First-principles data

## Zr4N3O (space group Cmmm)
r²SCAN results
volume: 12.1 Å³/atom

## antimony trisulfide (space group R-3c)
r²SCAN results
remark: doubtful: it relaxed to a cell whose proportions differ from the given one's by over 8%
volume: 28.1 Å³/atom
measured: Sb2S3 (Pnma): volume 24.38 Å³/atom (293 K, diffraction)